formula & symmetry & case & theory & remark & result & experiment \\
\hline
K2HgSeTe & P21/m & - & MACE-MPA-0 (machine-learned potential) & - & formation energy -0.8 eV/atom & - \\
Ta3 V1 W4(110) surface & P4/mmm, #123 & 6.7 Å slab & r2SCAN+D3(BJ)-ATM+SOC & doubtful: it includes the strain energy of another functional's geometry & γ$_{surf}$ 3.4 J m-2 & - \\
Mg5 O6 V1 & C2/m, #12 & point defect S$_{\mathrm{O}}$ (site 2 of 2), 1 of 18 replaced & r2SCAN+D3(BJ) & doubtful: it includes the strain energy of another functional's geometry & ΔE$_{sub}$ 4.9 eV & - \\
As2 Ni5 Sn1 & Immm, #71 & - & PET-OMat-S (machine-learned potential) & - & formation energy -0.2 eV/atom & - \\
Li1 Nb1 Os1 Sn1(110) surface & F$\bar{4}$3m, #216 & 13.4 Å slab & DFT-LDA & doubtful: it includes the strain energy of another functional's geometry & γ$_{surf}$ 2.3 J m-2 & - \\
In1 Mg1 Pt1 & - & (100)-cut slab, approx. thickness 14 Å, Al instead of the outermost In & GGA-PBEsol & - & electron work function 3.9 eV & - \\
Cl5 Cs2 Tl1(100) surface & I4mm, #107 & 15.4 Å slab & SOGGA & - & calculated lowest direct band-gap energy E$_{dir}$ 2.493 eV & - \\
HfZrAs2S2 & C2 & neutral Hf vacancy, 30-atom cell & optB88-vdW & - & near-Fermi-level density of states (DOS, window half-width ≈ 0.4 eV) 0.283 states/eV per atom & - \\
Te1 Y8 & P$\bar{6}$2m, #189 & neutral point defect Xe$_{\mathrm{i}}$, 27-atom supercell & HSE & - & near-Fermi-level density of states (DOS, window half-width ≈ 0.4 eV) 0.825 states/eV per atom & - \\
At1 F1 Ra1(100) surface & P4/nmm, #129 & 9.6 Å slab & PET-MAD-S 1.6 (machine-learned potential) & - & γ$_{surf}$ 0.4 J m-2 & - \\
Al1 Cu1 Ir1 Ti1 & F$\bar{4}$3m, #216 & point defect Co$_{\mathrm{Ir}}$, 1 of 8 replaced & PET-OMat-S (machine-learned potential) & - & ΔE$_{sub}$ 1.0 eV & - \\
Al1 In6 P5 Sb2 & R3m, #160 & - & GGA-PBEsol & - & elastic stiffness c33 113.0 GPa; elastic stiffness c44 24.18 GPa; polycrystalline Poisson's ratio ν (Hill average) 0.303; Vickers hardness (empirical model) 4.020 GPa & - \\
RbSrCl3 & Pnma & (001) surface, 7.6 Å film & GGA-PBEsol & - & γ$_{surf}$ 0.2 J m-2 & - \\
C2 Cr3 N2 Ni3 & Cm, #8 & - & GGA-PBEsol & - & formation energy -0.1 eV/atom & - \\
Cu2 S1 Se2 Sn1(110) surface & Cmc2$_{1}$, #36 & 17.6 Å slab & r²SCAN & - & ionisation energy 5.2 eV & - \\
Al5 Ni2 Ta1 Ti2 & P4/mbm, #127 & neutral point defect Al$_{\mathrm{Ti}}$, vs. pure elements, 40 atoms/cell & GGA-PBEsol & - & energy of formation 0.5 eV & - \\
Al2 Ce1 Ge2 & P$\bar{3}$m1, #164 & - & BEEF-vdW & - & near-Fermi-level density of states (DOS, window half-width ≈ 0.2 eV) 1.271 states/eV per atom; spin polarization P close to the Fermi level 69.58 %; maximum site-projected spin moment 0.952 Bohr magnetons & - \\
Ge1 In1 S4 Y1 & P2$_{1}$, #4 & - & mBJ & - & calculated widest band gap in the vicinity of the Fermi level 2.127 eV; calculated energy separation between the highest filled and lowest empty states 2.127 eV & - \\
ZrTa2C3 & I4/mmm & neutral Zr vacancy, 30-atom cell, from the pure elements & SevenNet-l3i5 (machine-learned potential) & - & energy of formation 5.8 eV & - \\
TlBr & Cmcm & sheet, 2 layers & rev-vdW-DF2 & - & ionisation energy 5.4 eV & - \\
Au1 Ru2 Y5 & Fmmm, #69 & point defect Ni$_{\mathrm{Au}}$, 1 of 4 replaced & r²SCAN & - & cell length a 10.63 angstrom; b lattice parameter 10.68 angstrom; unit cell dimension c 13.58 angstrom; ⟨d⟩ from the doped site to its 10 NNs 3.203 angstrom; change in cell volume per atom -0.712 % & - \\
Cd2 Hg2 S1 Se3 & R3m, #160 & point defect Br$_{\mathrm{Se}}$ (next to 3 Cd and 1 Hg), 1 of 12 replaced & r²SCAN & - & cell length a 4.346 angstrom; unit cell dimension c 42.55 angstrom; ⟨d⟩ from the doped site to its 4 NNs 2.986 angstrom; change in cell volume per atom 2.116 % & - \\
In1 Ni1 O3 & R3c, #161 & point defect Sn$_{\mathrm{Ni}}$, 1 of 8 replaced & vdW-DF2 & doubtful: it includes the strain energy of another functional's geometry & ΔE$_{sub}$ -1.6 eV & - \\
Ga4 N1 P3 & Pmm2, #25 & point defect Te$_{\mathrm{P}}$ (site 2 of 2), 1 of 12 replaced & GGA-PBEsol & - & ΔE$_{sub}$ 0.9 eV & - \\
Cr1 Cu2 Ti6 V6 & Fmmm, #69 & - & MACE-MPA-0 (machine-learned potential) & - & VRH shear modulus G 30.23 GPa; VRH Young's modulus 83.70 GPa; highest zone-center phonon frequency of the computed cell 230.2 1/cm; formation energy referenced to the I4/mmm phases of Ti$_{2}$V$_{2}$Cu and Ti$_{2}$V$_{2}$Cr 6.056 meV per atom; polycrystalline Poisson's ratio ν (Hill average) 0.384; longitudinal sound velocity v$_{l}$ (polycrystalline) 5.200 km/s & - \\
Li2O & Fm-3m & - & HISS & - & calculated band gap 7.5 eV & band gap 8.0 eV \\
Al3 Ga4 N8 Sc1 & Cm, #8 & - & HSE & - & calculated widest band gap in the vicinity of the Fermi level 4.010 eV; calculated energy separation between the highest filled and lowest empty states 4.010 eV & - \\
Mg2Mo3O8 & P63mc & Zn substituting for Mo, 1 in 6 & GGA-PBEsol & doubtful: a label or description may not fit the structure that was computed & near-Fermi-level density of states (DOS, window half-width ≈ 0.4 eV) 0.106 states/eV per atom & - \\
Ag3 Al5 & P4/mmm, #123 & - & GGA-PBEsol & - & incompressibility 97 GPa & - \\
Zr3NO & R-3 & - & GGA-PBEsol & - & near-Fermi-level density of states (DOS, window half-width ≈ 0.2 eV) 0.491 states/eV per atom; VRH shear modulus G 114.3 GPa; VRH Young's modulus 288.2 GPa; elastic stiffness c11 359.3 GPa; elastic stiffness c12 107.8 GPa; elastic stiffness c13 133.1 GPa & - \\
beta′-molybdenum trioxide & - & point defect In$_{\mathrm{Mo}}$ (site 1 of 2), 1 of 8 replaced & DD-RSH-CAM & doubtful & calculated widest band gap in the vicinity of the Fermi level 1.673 eV; total spin magnetic moment of the cell 3 Bohr magnetons & undoped MoO3 (α, orthorhombic, Pnma): optical gap 3.1 eV (powder, 298 K, approximate, UV-Vis diffuse reflectance) \\
NaLi3NpO5 & Cm & - & PBEsol+SOC & - & net magnetic moment μ 0.1 μB/atom & - \\